First-principles data

| Crystal | Space group | Functional | Result | observed |
|---|---|---|---|---|
| beta-PbO | Pbcm | r²SCAN, of the electrons alone, at long wavelengths | refractive index 2.393; birefringence Δn 0.211 | refractive index = 2.61 (mineral optics), size of the birefringence = 0.2 (massicot, at 671 nm, greatest minus least index, Li light) |
| NaSbTe₂ | R3̄m | r²SCAN, of the electrons alone, at long wavelengths | refractive index 3.744; birefringence Δn 1.380 | - |
| NaVMoO₆ | Cm | r²SCAN, of the electrons alone, at long wavelengths | refractive index 1.987; birefringence Δn 0.366 | - |
| KGaS₂ | R3̄m | r²SCAN, of the electrons alone, at long wavelengths | refractive index 2.326; birefringence Δn 0.359 | - |
| CaZrF₆ | P2₁/m | r²SCAN, of the electrons alone, at long wavelengths | refractive index 1.588; birefringence Δn 0.051 | - |
| KCuSe | P63/mmc | r²SCAN, of the electrons alone | refractive index 2.562 | - |
| KZnScTe₃ | Cmmm | r²SCAN, of the electrons alone, at long wavelengths | refractive index 2.641; birefringence Δn 0.605 | - |
| BaMgScF₇ | Amm2 | r²SCAN, of the electrons alone, at long wavelengths | refractive index 1.522; birefringence Δn 0.038 | - |